First-principles data

Compound  Symmetry  Case  Functional  Remark  Result  experimental value
Al3La3N2O6  Cm  +3% uniaxial strain along [010], other dimensions held  MACE-MPA-0 (machine-learned potential)  -  strain energy per atom 8.385 meV atom⁻¹; σ_uniaxial (tensile > 0) 5.705 GPa  -
AlGaZnS4  I-4  -  PW91  -  calculated direct band gap 2.965 eV  -
MoWTe4  P-6m2  -  GW (G0W0 from PBE)  -  calculated direct band gap 1.248 eV  -
In2CuAg  Pmm2  at 8 GPa  DFT-r2SCAN  -  longest In bond length in the first coordination shell 3.172 Å; volume change -9.003 %  -
Rh3La  R-3m  at 3 GPa  DFT-PBEsol  -  mean atomic volume 17.3 Å³ per atom  Rh3La (R-3m) at ambient pressure: volume = 18.06 Å³/atom (diffraction)
Cu6ZnGe  P-6m2  -  PET-OMAD-S (machine-learned potential)  -  ΔE_f -0.07 eV/atom  -
cubic potassium hexabromostannate  Fm-3m  -1.6% biaxial strain in the (001) plane  PBE0@PBE  -  calculated E_g 2.86 eV  -
Cr3SiP  P-421m  -  r2SCAN+rVV10  doubtful  total magnetic moment per atom 0.16 μB/atom  -